| Compound | Space group | Case | Theory | Remark | Result | experiment |
|---|---|---|---|---|---|---|
| AgCNS | C2/c | at 12 GPa | GGA-PBEsol | - | mean atomic volume 13.4 Å3/atom | AgCNS (C2/c) at ambient pressure: volume = 17.71 Å³/atom (diffraction) |
| tantalum aluminum gallium germanide (Ta8AlGaGe2) | P422 | +2.4% biaxial strain parallel to (001), zero out-of-plane strain | r2SCAN+SOC | - | calculated E_gap 0.00 eV | - |
| intermetallic TiRuCu4 | F-43m | - | PET-MAD-S 1.6 (machine-learned potential) | - | Hill shear modulus 85.82 GPa; Young's modulus E in the Hill approximation 220.5 GPa; elastic stiffness constant C11 298.8 GPa; elastic stiffness constant C12 106.9 GPa; elastic stiffness constant C44 79.64 GPa; νH 0.285 | - |
| In2B4As3Bi3 | P3m1 | - | GGA-PBEsol | - | elastic stiffness constant C44 33.13 GPa; νH 0.262; longitudinal sound speed in the polycrystalline material 4.162 km/s; speed of sound (shear waves, polycrystal) 2.363 km/s; Debye temperature derived from elastic moduli 280.7 K | - |
| intermetallic TaVRh2 | P4/mmm | - | HSE | - | density of states within about 0.4 eV of the Fermi energy 0.717 states/eV per atom; ω_max(Γ) of the simulation cell 254.1 cm⁻¹; enthalpy of mixing ΔH_mix from the P4/mmm end members VRh and TaRh -31.81 meV per atom | - |
| tin mercury zinc sulfide (SnHg3ZnS5) | R3m | - | r²SCAN | - | density 6.061 g cm⁻³; mean nearest-neighbour distance 2.512 Å; cell parameter a 4.091 Å; unit-cell parameter c 53.66 Å; average nearest-neighbor distance at the 4-coordinate Sn site 2.807 Å | - |
| half-Heusler VRuSb | F-43m | - | PET-OMat-S (machine-learned potential) | - | formation energy -0.20 eV per atom | - |
| MgZn2S2Se | P3m1 | - | HSEsol | - | calculated E_gap 2.70 eV | - |
| intermetallic Sr8RuIr3 | Pm-3m | - | PBEsol+DMFT | - | calculated E_gap 0.00 eV | - |
| Zn2SnGeP4 | I-4 | - | r2SCAN+D3(BJ) | without LO-TO splitting | highest phonon wavenumber at q = 0 (without LO–TO splitting) 382 cm⁻¹ | - |
| MgGeS2 | R-3m | - | GLLB-SC | - | calculated E_gap 2.05 eV | - |
| indium gallium aluminum antimonide (In6GaAlSb8) | R3m | - | r²SCAN | without LO-TO splitting | highest phonon wavenumber at q = 0 (without LO–TO splitting) 312 cm⁻¹ | - |
| Zn6S5Se | P31m | - | GGA-PBEsol | - | calculated Eg (direct) 1.972 eV | - |
| intermetallic Pt4Pd3In | I4/mmm | - | BEEF-vdW | - | mean atomic volume 16.3 Å3/atom | - |
| magnesium phosphide (MgP4) | P2_1/c | - | GGA-PBEsol | - | lowest zone-centre optic mode frequency (negative when imaginary) 122.3 cm⁻¹; orientation-averaged phonon thermal conductivity at 300 K 7.413 W/m-K; direction-averaged lattice contribution to the thermal conductivity at 300 K with every element isotopically pure 7.476 W/m-K | - |
| barium strontium tin nitride (BaSrSn2N4) | I-4 | - | r²SCAN | - | lowest zone-centre optic mode frequency (negative when imaginary) 105.2 cm⁻¹; mean electronic dielectric constant ε∞ 6.058; orientationally averaged refractive index in the long-wavelength limit 2.461 | - |